RPBE gives rhombohedral LiAsO3 (space group R-3c, no. 167) (remark: doubtful) a directional harmonic mean hole mass ⟨1/mh*⟩⁻¹ of 1.495 mₑ.

DFT (PBEsol) predicts that a freestanding sheet of CdBr2 (on the lattice of HgBr2) (remark: doubtful) has a directional harmonic mean hole mass ⟨1/mh*⟩⁻¹ of 1.416 mₑ.

DFT (PBE) gives a freestanding sheet of CoBr2 (+3% biaxial strain in its plane) a magnetic moment of 1.00 μB per atom.

DFT (PBEsol) gives Sr2RuNbO6 (space group I4/m) a mean atomic volume of 12.4 A^3/atom.

PBE+U gives orthorhombic Pb2HfTiO6 (space group Amm2, no. 38) an electron band mass of 0.30 mₑ.

DFT (PBE) predicts that ilmenite NaSbO3 has a mean atomic volume of 13.6 A^3/atom. Experimentally, NaSbO3 (R-3) has a volume of 12.92 Å³/atom (diffraction).

DFT-LDA predicts that rhombohedral LaAlO3 (space group R-3c, no. 167) (+1.6% uniaxial strain along [1-100]) (remark: without LO-TO splitting) has a highest optical phonon frequency at Γ of 766 cm-1.

DFT (PBE) predicts that monoclinic ZrPtS4 (space group P2/m, no. 10) has a calculated minimum direct band gap of 0.796 eV.

SCAN gives cubic CsRbTeI6 (space group F-43m, no. 216) (+4.5% uniaxial strain along [001], other dimensions held) (remark: doubtful) a directional harmonic mean hole mass ⟨1/mh*⟩⁻¹ of 0.783 mₑ.

CHGNet 0.3.0 (machine-learned potential) predicts that hexagonal Cd3BiNAs2 (space group P-6m2, no. 187) (at 6 GPa) (remark: doubtful: it relaxed to a cell whose proportions differ from the given one's by over 8%) has a mean atomic volume of 24.5 A^3/atom.

DFT (PBE) gives monoclinic Ta4NbWCN5 (space group Pm, no. 6) (+0.75% uniaxial strain along [010]) a mean atomic volume of 11.6 A^3/atom.

SevenNet-l3i5 (machine-learned potential) predicts that hexagonal HfWN2 (space group P-6, no. 174) has a G_VRH of 65.38 GPa, a VRH Young's modulus of 181.3 GPa, an elastic constant C11 of 320.2 GPa, an elastic constant C12 of 243.8 GPa, an elastic constant C13 of 206.2 GPa and an elastic constant C33 of 469.4 GPa.